formula	space group	system	theory	remark	result	experimental value
Ba2PtInO6	Fm-3m	-	r2SCAN	-	density of states within about 0.4 eV of the Fermi level 0.576 states/eV per atom	-
TaMoN	P4/nmm	-	TASK	-	density of states within about 0.4 eV of the Fermi level 0.259 states/eV per atom	-
Ge2Pd2U	No. 139	(100)-oriented surface, film thickness 6.1 Å	PBEsol	not the ground state	net magnetic moment 0.56 μB/atom	-
La2Pd2Ge	P4/mbm	-	HSE06	doubtful: it includes the strain energy of another functional's geometry	formation energy -0.94 eV/atom	-
AlLaO8Ta2	No. 8	fluorine dopant on an oxygen site (site 4 of 8), 3.12% F doping	HSE06	-	calculated widest gap near the Fermi level 4.820 eV; calculated gap between filled and empty levels 0.000 eV	-
O6Pd2Zr	No. 162	(11-20)-oriented surface, film thickness 7.6 Å	HISS	-	ionization energy 8.31 eV	-
MgLa2Ge2	P4/mbm	-	r²SCAN+SOC	-	density of states within about 0.4 eV of the Fermi level 0.323 states/eV per atom	-
perovskite GeO3Zn	No. 62	sulfur dopant on an oxygen site (4-fold site), 1/24 substitution	HSE06	-	calculated widest gap near the Fermi level 3.193 eV; calculated gap between filled and empty levels 3.193 eV	-
Ir3Mg2Ta2	No. 166	-	HSE06	-	density of states within about 0.4 eV of the Fermi level 0.272 states/eV per atom	-
AgCu4Ni	No. 164	(10-10)-oriented surface, film thickness 4.5 Å	PBEsol	-	work function 4.69 eV	-
Sc4Pt2CuCd	C2/m	-	PBEsol	-	volume 17.9 Å³/atom	-
MoN	No. 194	-	OFR2	-	density of states within about 0.4 eV of the Fermi level 0.438 states/eV per atom	-
AlB2-type TiB2	P6/mmm	In substituting for Ti, 1 in 8	r2SCAN	-	substitution energy 6.87 eV	-
In5P4Sb	Imm2	-	r2SCAN	doubtful: the gap is so narrow that the bands may be inverted	hole mass (harmonic mean over directions) 0.306 m_e	-
La2Ni4AuSb3	P-4m2	-	r2SCAN	-	volume 19.7 Å³/atom	-
Co3MoRh3Ta	No. 187	neutral rhodium-on-cobalt antisite, 24-atom host supercell	r2SCAN	doubtful	net spin moment of the cell 8.641 μB	-
ZrCuGa	P-6m2	Hf substituting for Zr (site 1 of 2), 1 in 12	r²SCAN+SOC	-	substitution energy 0.15 eV	-
Mn3NaO6	No. 12	(010)-oriented surface, film thickness 12.6 Å	HSE06	-	electron affinity 3.62 eV	-
chalcopyrite MgSiP2	I-42d	Pd substituting for Si, 1 in 16	HSE06	-	calculated widest gap near the Fermi level 0.694 eV; calculated gap between filled and empty levels 0.694 eV; net spin moment of the cell 2 μB; largest spin moment on one atom 0.391 μB	undoped MgSiP2 (chalcopyrite, I-42d): band gap = 2.34 eV (UV-vis-NIR transmittance)
Co4HfSi4V3	No. 6	-	r2SCAN	-	mean distance from Hf to its 16 nearest neighbours 2.861 Å; mean distance from V to its 16 nearest neighbours 2.819 Å	-
M'-YTaO4	P2/c	Cu substituting for Ta, 1 in 4	r2SCAN	-	substitution energy 12.77 eV	-
La2Pd3IrSn4	C222	Zn substituting for Pd (4-fold site), 1 in 9	r2SCAN	-	substitution energy 0.94 eV	-
In4Al2N5As	Cm	neutral As-on-In antisite (site 3 of 4), 36-atom cell	HSE06	-	density of states within about 0.4 eV of the Fermi level 0.059 states/eV per atom	-
nevskite (BiSe)	No. 164	niobium dopant on a bismuth site (site 1 of 3), 1/18 substitution	r²SCAN+rVV10	doubtful: it includes the strain energy of another functional's geometry	substitution energy -0.12 eV	-